Calculated properties

InGeSe [#166] by AMSET (on r2SCAN's bands) → electron mobility in the photodiode 2622.7 cm2/V·s, hole drift mobility in the photodiode 343.1 cm2/V·s
(001)-oriented K2TiHF7 surface [#11] by r2SCAN+U+rVV10 → ionization potential (IP) 9.2 eV
C6O2F4 [#14] by BSE on r2SCAN → X-ray linear dichroism (XLD) at the carbon K edge 9.40 Mb, BSE core-exciton binding energy of the first C K-edge peak 3.9 eV
RbCo3O6 [#12] by HSE → HSE06 birefringence at 193 nm 0.176, index of refraction at λ = 193 nm (HSE06) 1.63
La3ScSe6 [#148] by Boltzmann equation in r2SCAN+rVV10 → r2SCAN BTE coherent share of κ_lat at 300 K 12.48 %, anisotropy factor κ_lat(max)/κ_lat(min) at T = 300 K from the BTE with the r2SCAN meta-GGA 1.40, lowest principal lattice thermal conductivity at 300 K from the phonon Boltzmann equation with r2SCAN force constants 1.45 W/m·K, mean relative phonon linewidth at 300 K (BTE, r2SCAN) 1.73 %, average lattice thermal conductivity at 300 K (r2SCAN+rVV10) 1.84 W/m·K
ZrAl2Ge [#139] by r2SCAN+rVV10 → formation energy -0.5 eV/atom
MgHgTe2 [I-42d] by DD-RSH-CAM with spin-orbit coupling → computed DD-RSH-CAM E_g(min. direct) − E_g(fundamental) 0.00 eV
Al2Te3 [#9] by DD-r2SCANH with spin-orbit coupling → lowest direct band-to-band transition energy minus band gap in DD-r2SCANH 0.20 eV
SrGa2As2 [#10] by r2SCAN+rVV10 → computed lowest direct bandgap 0.61 eV
(103)-oriented ordered CdGe0.5Si0.5As2 surface [#82] by r2SCAN+rVV10 (remark: may be polar) → specific surface energy 0.8 J m-2
Bi4O4Se3 [#8] by at 0 K, r2SCAN+rVV10 → largest component of the clamped Pockels tensor 17.24 pm/V, maximum clamped electro-optic figure of merit n³r 893.6 pm/V, maximum clamped electro-optic figure of merit n³r/ε (ε along the field) 18.78 pm/V
Zr3SnO8 [#215] by r2SCAN+rVV10 → formation energy -3.3 eV/atom
CuSbP2Se6 [R-3] by r2SCAN+rVV10 → average volume per atom 25 Å³/atom
ordered CuIn0.5Al0.5Te2 [#82] by DD-r2SCANH with spin-orbit coupling → computed VBM–CBM gap 1.3 eV
Ag2CdSiSe4 [#121] by Boltzmann equation in r2SCAN → mean relative phonon linewidth at 300 K (BTE, r2SCAN) 8.36 %
AgZnGaTe3 [#8], temperature: 300, grain: 20 by Boltzmann equation in PET-MAD, on a structure that the potential relaxed and DFT didn't → orientationally averaged κ_ph at T = 300 K from the BTE with MLIP force constants 3.73 W/m·K, maximum directional lattice thermal conductivity κ_lat at T = 300 K (BTE with MLIP force constants) 3.82 W/m·K, phonon thermal conductivity κ_ph in the direction where it is lowest, from the Boltzmann equation with an ML potential at 300 K 3.59 W/m·K, anisotropy factor κ_lat(max)/κ_lat(min) at T = 300 K from the BTE with MLIP force constants 1.07, mean lattice contribution to the thermal conductivity at 300 K with all elements monoisotopic (Boltzmann equation, machine-learnt potential) 3.76 W/m·K, mode-averaged relative phonon linewidth ⟨Γ/ω⟩ (MLFF + BTE, 300 K) 1.77 %
MgZnTi2O6 [R3], temperature: 300 by HSE → κ_L along the highest-κ_L direction (BTE, HSE06, 300 K) 6.17 W/m·K, κ_L,avg (300 K, isotopically pure, BTE, HSE06) 5.92 W/m·K, HSE06-BTE ratio of four-phonon to total scattering for heat-conducting modes at T = 300 K 11.3 %, phonon MFP at 50% of cumulative κ_L at 300 K from the HSE06 Boltzmann transport equation 40.2 nm, a-axis lattice thermal conductivity at 300 K (BTE, HSE06) 6.17 W/m·K, HSE06 phonon thermal conductivity in the b direction at 300 K from Boltzmann transport theory 6.17 W/m·K
(10-11)-oriented HfSe surface [#187] by r2SCAN+rVV10 → specific surface energy 1.7 J m-2
(21-31)-oriented Ta8Ru surface [#148] by r2SCAN+rVV10 → specific surface energy 3.2 J m-2
C15 NaPt2 [Fd-3m] by r²SCAN → magnetization M 0.0 Bohr magnetons per atom
Mg2Ga2TeS4 [#164] by r2SCAN+rVV10 → D_calc 3.74 g/cm3, energy above the lowest-energy combination of other phases 124 meV per atom, cohesive energy of the solid 3.74 eV/atom, density of states at the Fermi level 0.09 per eV per atom
(112)-oriented Fe8Ga2Si surface [#12] by r²SCAN → specific surface energy 1.9 J m-2
Ag2CdSiTeSe3 [#8] by r2SCANh → formation energy -0.4 eV/atom
211 MAX phase V2AlC by r2SCAN, quasi-harmonic to first order → mean linear thermal expansion coefficient at 300 K from r2SCAN 6.9 ppm/K, linear thermal expansivity α averaged from 300 K to 1000 K using the r2SCAN meta-GGA 8.4 ppm/K, mode-averaged Grüneisen parameter at 300 K calculated with the r²SCAN functional 1.39, α_V B_T (300 K, r²SCAN) 3.75 MPa/K [measured: linear thermal expansion coefficient = 9.4 10⁻⁶/K (polycrystal, 298 to 1473 K, dilatometry)]